IrO2 (space group P42/mnm) / PBE / V/N: 10.8 A^3/atom; vs observed: volume 10.68 Å³/atom (diffraction)
SbPbAsO6 (space group P312) / HSE06@PBE / calculated Eg (direct): 3.827 eV
Au2In2SnSb (space group Pmm2), Pb_In (site 1 of 4), 1 in every 8 substituted / LAK / electronic density of states near the Fermi level (within about 0.4 eV): 0.351 states/eV per atom
HfZrS3Se (space group Pm) / GLLB-SC (remark: doubtful) / electron effective mass: 0.62 mₑ
Co4Cu3Al7 (space group P3m1), Cd substituting for Cu (next to 3 Al and 9 Cu), 16.7% Cd / optB88-vdW / electronic density of states near the Fermi level (within about 0.4 eV): 0.670 states/eV per atom / spin polarization P close to the Fermi level: -28.95 % / total magnetization of the cell: 5.777 Bohr magnetons / maximum site-projected spin moment: 1.029 Bohr magnetons
GaTe (space group P-3m1), Cd substituting for Ga, 1 in 18 / PBE+D3(BJ) / electronic density of states near the Fermi level (within about 0.4 eV): 0.305 states/eV per atom
nickeline (NiAs) (space group P63/mmc), (11-20) surface plane, 9.1 Å slab / PBE / calculated bandgap: 0.00 eV; vs observed: bulk NiAs (niccolite, P63/mmc): band gap 0 eV (metallic, no gap)
Fe3Ni (space group Cmmm), (010) surface plane, 7.8 Å slab / WC / electronic density of states near the Fermi level (within about 0.2 eV): 1.005 states/eV per atom / spin polarization P close to the Fermi level: -32.24 % / maximum site-projected spin moment: 2.752 Bohr magnetons
W2AlN (space group P63/mmc) / PET-MAD-S 1.6 (machine-learned potential) / V/N: 12.6 A^3/atom
SnSi3 (space group P3m1) / GFN1-xTB (tight binding) / V/N: 24.1 A^3/atom
InGa2P3 (space group P63mc), (10-10) surface plane, 6.8 Å slab / r²SCAN / electron affinity (EA): 3.84 eV
cubic SnO2 (space group Pa-3), Sb_Sn, 1 in every 8 substituted / PBEsol (remark: doubtful) / substitution energy E_sub: 1.26 eV
SnGeSb4Se8 (space group Cm) / PET-OMat-S+D3(BJ) (machine-learned potential) / V/N: 26.2 A^3/atom
rock-salt MnO (space group Fm-3m) / PBEsol (remark: not the ground state) / electronic density of states near the Fermi level (within about 0.2 eV): 0.527 states/eV per atom / average Fermi velocity: 4.401 10⁵ m/s / spin polarization P close to the Fermi level: 29.54 % / maximum site-projected spin moment: 4.119 Bohr magnetons; vs observed: ordered moment 5 μB (for Mn, neutron diffraction)
BiCl (space group C2/m), neutral V_Bi (3-fold site), Cl-rich environment, 24 atoms per supercell / r2SCAN+D3(BJ) / formation energy E_f: -0.05 eV
Hf2ZrSe3Te3 (space group P3m1), Cl substituting for Te (site 1 of 3), 8.33% Cl / r2SCAN+D3(BJ) / cell length a: 3.833 Å / c-axis length: 19.50 Å / average of the 3 shortest interatomic distances from the doping site: 2.672 Å / ΔV_atom/V_atom: -0.888 %
MgO (space group P42/mnm), Fe_Mg, 1 in every 16 substituted / LDA / substitution energy E_sub: 4.44 eV
CsRb3Cl4 (space group Im-3m) / vdW-DF-cx / VRH shear modulus G: 14.41 GPa / modulus of elasticity (Hill average): 36.11 GPa / largest normal-mode wavenumber at the simulation cell's Brillouin-zone center: 154.8 1/cm / RbCl–CsCl mixing energy (Pm-3m endmembers as reference): 8.239 meV per atom / Hill-averaged Poisson ratio: 0.253 / longitudinal wave speed cL in a polycrystal: 3.443 km/s
ReSSe (space group P-3m1) / PBE+D3(BJ) / V/N: 17.8 A^3/atom
GeSiO4 (space group P21/c), (001) surface plane, 9.4 Å slab / r²SCAN / electron affinity (EA): 4.29 eV
Pd3P2S8 (space group P-3m1) / r2SCAN+D3(BJ) / cell length a: 6.870 Å / c-axis length: 7.224 Å; vs observed: a = 6.836, c = 7.239 Å (diffraction)
Mg2AsI (space group R3m), (11-20) surface plane, 11.2 Å slab / PBE+D3 / electron affinity (EA): 3.77 eV
Ga8Al2As3PSb6 (space group P1) / PBE / average distance from P to its 4 nearest neighbors: 2.444 Å
NbSnS4 (space group P2/m) / PBE+D3(BJ) / V/N: 21.0 A^3/atom
W2SSe3 (space group P-1), neutral Se vacancy (site 3 of 3), 24-atom cell, from the pure elements / r²SCAN (remark: doubtful: it includes the strain energy of another functional's geometry) / formation energy E_f: 2.85 eV
Pb3SSeTe (space group I4mm) / HSE06 / calculated bandgap: 0.63 eV
InAlTe3 (space group R-3), Pb_Al, 1 in every 6 substituted / SevenNet-l3i5 (machine-learned potential) / substitution energy E_sub: 0.51 eV
HfTiSi2 (space group P21/m), (010) surface, 7.4 Å film / PBE / avg. NN distance rNN: 2.502 Å / extent of the slab's atomic coordinates along the surface normal: 5.768 Å / min. internuclear distance: 2.380 Å
Hg2TeO4 (space group P2/c) / rev-vdW-DF2 / ΔHf: -0.62 eV per atom
Ca4PSbO (space group I4mm), (100) surface plane, 4.5 Å slab / PBEsol / surface formation energy: 0.71 J/m^2
NaSnP (space group P63mc), (11-20) surface plane, 5.8 Å slab / PBE / valence band maximum below the vacuum level: 4.20 eV
Cu2NiSn (space group Cmcm), (001) surface plane, 6.5 Å slab / AM05 / surface formation energy: 1.53 J/m^2